formula, symmetry, case, method, remark, result, observed
TiVFeCo, "F-43m, No. 216", -, SevenNet-0 (machine-learned potential), -, formation enthalpy -0.30 eV/atom, -
Mn3WFe2B4, "Amm2, No. 38", -, TM, -, magnetic moment per atom 0.88 μ_B/atom, -
Sr4AsPClBr, "P2/m, No. 10", -, PBEsol, doubtful, hole effective mass (harmonic mean over directions) 0.673 m_0, -
Sr3IrN3, "P63/m, No. 176", -, r2SCAN, -, a-axis lattice constant 7.685 Å; c-axis lattice parameter 5.296 Å, -
Cs2HgSnTe4, "I-42m, No. 121", "(1 0 0) face, t_film = 9.0 Å", HISS, -, CBM depth below vacuum 3.57 eV, -
B11 TiAg, "P4/nmm, No. 129", "Sb-for-Ti substitution (SbTi), site fraction 1/16", r2SCAN+D3(BJ)-ATM, -, energy of substitution -0.33 eV, -
delafossite ScCuO2, R-3m, "Cd substituting for Cu, 1 in 7", HSE06, "doubtful: a missing or small moment may come from starting with too little spin, or none", calculated largest Eg near the Fermi energy 2.003 eV; total spin magnetic moment of the cell 0.000 Bohr magnetons; largest local magnetic moment (spin contribution) 0.000 Bohr magnetons, "undoped ScCuO2 (3-layer polytype, R-3m): optical gap = 3.88 eV (powder, UV-vis absorption spectra)"
V2Sn, "I4/mmm, No. 139", "(1 0 0) face, t_film = 8.1 Å", mBEEF, doubtful: it includes the strain energy of another functional's geometry, γ_surf 2.07 J m⁻², -
Ba5Bi2O2, "P4/mmm, No. 123", "neutral vacant Bi site (VBi) (12-fold site), 36-atom supercell", HSE06, "doubtful: the moment doesn't fit the electron count, so bands are partly filled on this k-mesh", calculated largest Eg near the Fermi energy 0.449 eV; calculated HOMO-LUMO gap 0.000 eV; total spin magnetic moment of the cell 0.500 Bohr magnetons; largest local magnetic moment (spin contribution) 0.008 Bohr magnetons, -
Y2O2BrI, P4mm, "neutral Br vacancy, 48-atom cell", vdW-DF2, -, calculated largest Eg near the Fermi energy 2.370 eV; calculated HOMO-LUMO gap 0.348 eV, -
ScGa3N4, "P-43m, No. 215", -, LDA (VWN), doubtful: it includes the strain energy of another functional's geometry, "E_mix (ref. ScN and GaN, both F-43m) 67.00 meV/atom", -
InGa7P2As6, "Cmm2, No. 35", "neutral As on the Ga site (AsGa) (site 1 of 5), 32-atom simulation cell, with respect to the elemental phases", mBEEF, doubtful: it includes the strain energy of another functional's geometry, defect formation enthalpy ΔHf 2.37 eV, -
Ni5Si2, "P2/m, No. 10", -, HISS, -, mean density of states in a window of roughly ±0.4 eV centred on EF 0.271 states/eV per atom, -
MgCdZnSe3, "P3m1, No. 156", "As-for-Se substitution (AsSe) (next to 1 Cd and 3 Mg), site fraction 1/12", LDA, "doubtful: the moment doesn't fit the electron count, so bands are partly filled on this k-mesh", calculated largest Eg near the Fermi energy 0.574 eV; calculated HOMO-LUMO gap 0.000 eV, -
LiCuAl2Se4, I-42m, "neutral Cu vacancy, 32-atom cell, from the pure elements", LDA, doubtful: it includes the strain energy of another functional's geometry, defect formation enthalpy ΔHf 0.91 eV, -
Ga7Al3, P-1, "Ge substituting for Ga (site 4 of 4), 1 in 28", r2SCAN, doubtful: it includes the strain energy of another functional's geometry, energy of substitution 0.42 eV, -